{"formula": "rubidium yttrium indium selenide (RbY2InSe4)", "sg": "No. 166", "xc": "DD-r2SCANH with spin-orbit coupling", "calculated band gap [eV]": 2.21}
{"formula": "lutetium tungsten oxide (Lu2WO6)", "sg": "No. 136", "xc": "HSE06", "calculated band gap [eV]": 4.15}
{"formula": "barium vanadium oxide (BaV2O6)", "sg": "No. 26", "xc": "G0W0 with spin-orbit coupling", "calculated band gap [eV]": 5.15}
{"formula": "ScSbO3", "sg": "R-3", "xc": "HSE06", "calculated band gap [eV]": 3.97}
{"formula": "Y7InN7", "sg": "I4/mmm", "xc": "r2SCAN", "calculated band gap [eV]": 0.00}
{"formula": "YSnS2I", "sg": "No. 62", "xc": "HSE06", "calculated band gap [eV]": 2.48}
{"formula": "HTeO3", "sg": "Pna21", "xc": "HSE06", "calculated band gap [eV]": 3.97}
{"formula": "Na2PdBr2Cl2", "sg": "No. 64", "xc": "G0W0 with spin-orbit coupling", "calculated band gap [eV]": 2.08}
{"formula": "chalcopyrite BeSnAs2", "sg": "I-42d", "xc": "HSE06", "calculated band gap [eV]": 1.33}
{"formula": "InSbSe", "sg": "No. 156", "xc": "HSE06 with spin-orbit coupling", "calculated band gap [eV]": 0.26}
{"formula": "Cs2CuAsSe4", "sg": "No. 82", "xc": "an optimally tuned hybrid with spin-orbit coupling", "calculated band gap [eV]": 1.98}
{"formula": "Ba2CuInO3Te", "sg": "No. 129", "xc": "HSE06", "calculated band gap [eV]": 0.84}
{"formula": "lithium tungsten nitride (Li9WN5)", "sg": "No. 82", "xc": "r2SCAN", "calculated band gap [eV]": 2.97}
{"formula": "barium hafnium nitride (BaHf4N6)", "sg": "No. 10", "xc": "r2SCAN", "calculated band gap [eV]": 1.39}
{"formula": "TeSe2", "sg": "No. 61", "xc": "r2SCAN+rVV10", "calculated band gap [eV]": 0.95}
{"formula": "NbMoPS2", "sg": "No. 62", "xc": "r2SCAN", "calculated band gap [eV]": 0.00}
{"formula": "lanthanum molybdenum oxide (La2Mo3O12)", "sg": "No. 15", "xc": "r2SCAN+U", "calculated band gap [eV]": 4.07, "measured": "band gap = 3.6 eV (crystalline La2Mo3O12 with isolated MoO4 tetrahedra, powder, diffuse reflectance)"}
{"formula": "NaPt3In5Ga intermetallic", "sg": "No. 164", "xc": "r2SCAN+rVV10", "calculated band gap [eV]": 0.00}
{"formula": "Mg10Hg2B18O39", "sg": "No. 8", "xc": "HSE06", "calculated band gap [eV]": 4.97}
{"formula": "Cu16CdBe7SnSi7Te32", "sg": "No. 111", "xc": "HSEsol", "calculated band gap [eV]": 0.75}
{"formula": "beryllium molybdenum nitride (BeMoN2)", "sg": "No. 186", "xc": "HSE06", "calculated band gap [eV]": 1.68}
{"formula": "InN", "sg": "F-43m", "xc": "r2SCAN+rVV10", "calculated band gap [eV]": 0.00, "measured": "band gap = 0.61 eV (zincblende, direct)"}
{"formula": "PdCu3In2 intermetallic", "sg": "No. 164", "xc": "r2SCAN", "calculated band gap [eV]": 0.00}
{"formula": "OsTeSe", "sg": "No. 198", "xc": "HSE06", "calculated band gap [eV]": 0.67}
{"formula": "Cs2LiCuTe2", "sg": "Pccm", "xc": "HSE06+D3", "calculated band gap [eV]": 2.00}
{"formula": "hafnium zirconium oxide (Hf2ZrO6)", "sg": "No. 29", "xc": "HSE06", "calculated band gap [eV]": 5.77}
{"formula": "lithium thallium gallium oxide (Li3TlGa2O6)", "sg": "No. 26", "xc": "r2SCAN+rVV10", "calculated band gap [eV]": 1.33}
{"formula": "Hf2ZrSe6", "sg": "P-3m1", "xc": "HSE06", "calculated band gap [eV]": 1.07}
{"formula": "KCuSi4O9", "sg": "No. 12", "xc": "PBEsol", "calculated band gap [eV]": 2.84}
{"formula": "YCoAl", "sg": "Imma", "xc": "r2SCAN", "calculated band gap [eV]": 0.00}
{"formula": "CsBaMgF5", "sg": "P4/nmm", "xc": "HSE06", "calculated band gap [eV]": 7.95}
{"formula": "Pb3In2Te3I2", "sg": "No. 63", "xc": "r2SCAN", "remark": "without spin-orbit coupling", "calculated band gap [eV]": 0.44}